r2SCAN, for one domain at 0 K predicts that orthorhombic lithium metasilicate (space group Cmc2_1) has an abs(d33) of 10.1 pC/N.
rev-vdW-DF2 gives In(NO2)Cl2 (space group C2/c) an E_form of -0.82 eV/atom.
r²SCAN predicts that tetragonal lithium fluoride (space group P4_2/mnm) has a cell volume per atom of 10.3 Å^3/atom. Experiment gives LiF (Fm-3m) a volume of 8.17 Å³/atom (diffraction).
r2SCAN+rVV10 gives monoclinic CuNb3O8 (space group P2_1/c) a crystallographic density Dx of 5.70 g/cc, a ΔE vs. competing phases of 16 meV/atom and an atomisation energy per atom of 6.55 eV/atom.
r²SCAN gives monoclinic AlNbO4 (space group C2/m) an E_form of -3.04 eV/atom.
r2SCAN, of the electrons alone, at long wavelengths predicts that monoclinic Mg4V3O10(AsO4) (space group Cm) has a refr. index of 1.928 and a linear birefringence of 0.163.
rev-vdW-DF2 predicts that Li(H2S)(SH) (space group C2/m) has an E_form of -0.44 eV/atom.
r²SCAN predicts that hexagonal Ac3BeAlS7 (space group P6_3) has a crystallographic density Dx of 5.38 g/cc, a ΔE vs. competing phases of 65 meV/atom and an atomisation energy per atom of 5.24 eV/atom.